Calculated properties

crystal, space group, case, theory, volume [Å³ per atom], experiment
monoclinic C10H8As3O6Ta, #5, -, HSE06+D3, 14, -
rhombohedral ordered Sn0.6Si0.4, #160, uniaxial [11-20] strain of +1.6%, N12, 28, -
RhCo3Ni2Al6, I4/mmm, -, MACE-MPA-0 (machine-learned potential), 12, -
trigonal Al3As2B3Sb4, #156, under biaxial strain of -2.4% in the (0001) plane, DFT-PBEsol, 21, -
rhombohedral Ag3Ga4Pt, #146, -, DFT-r2SCAN, 16, -
rhombohedral Ga2SeY2, #166, under biaxial strain of -3% in the (0001) plane, DFT-PBEsol, 21, -
Ag4B4TeSSe6, P1, -, PET-OMAD-S (machine-learned potential), 19, -
monoclinic C2Eu, #15, -, PET-OMat-S (machine-learned potential), 17, -
Pb5Hf3Ti2O15, R3m, -, DFT-HSE06, 13, -
hexagonal Ge2Mo, #180, -, DFT-PBEsol, 15, Ge2Mo (Pnma): volume = 15.65 Å³/atom (diffraction)
chalcopyrite As2SnZn, -, -, DFT-HSE06, 25, volume = 25.04 Å³/atom (diffraction)
Mn4FePtNi4, P4mm, -, DFT-HSE06, 13, -
MgZrPd2, Fm-3m, -, DFT-PBEsol, 17, -
trigonal Ir2PtSi2, #164, -, DFT-HSE06, 14, -
tetragonal Ba2S4Tc, #139, -, DFT-PBEsol, 24, -
orthorhombic Al4CoCuRu2, #38, -, DFT-PBEsol, 13, -
chalcopyrite CuInTe2, -, uniaxial [001] strain of -1.5%, PET-OMat-S (machine-learned potential), 31, unstrained CuInTe2 (I-42d): volume = 29.33 Å³/atom (diffraction)
NbW3Mo, Fmm2, +2% uniaxial strain along [010], DFT-PBEsol, 16, -
Hf3PtTe8, P-3m1, -, rev-vdW-DF2, 29, -
orthorhombic FeHf2Si, #63, -, DFT-PBEsol, 16, -
trigonal AlInO8W2, #164, -, DFT-PBEsol, 16, -
orthorhombic Ag2BiCs4P, #38, -, MACE-MPA-0 (machine-learned potential), 41, -
rhombohedral CY2, #166, -, MS0, 23, volume = 22.71 Å³/atom (diffraction)
LuZrInAl, P4mm, -, DFT-r2SCAN, 22, -
orthorhombic Mg2S2TeZn, #36, -, PET-OMat-S (machine-learned potential), 25, -
tetragonal CoF6Zr, #87, -, MACE-MPA-0 (machine-learned potential), 16, CoF6Zr (R-3): volume = 15.07 Å³/atom (diffraction)
rhombohedral Ga2In5PSb6, #160, -, DFT-r2SCAN, 32, -
In3AsS3, Cm, -, MACE-MPA-0 (machine-learned potential), 29, -
monoclinic MgPb4S4Se4Sn2Zn, #6, at 8 GPa, PET-MAD-S 1.6 (machine-learned potential), 22, -
tetragonal CoIn6NiPd4, #139, -, DFT-PBEsol, 16, -
orthorhombic Co13Rh3, #35, under biaxial strain of +2% in the (010) plane, SevenNet-0 (machine-learned potential), 12, -
triclinic Ag2BaS2SeSiTe, #1, -, DFT-PBEsol, 25, -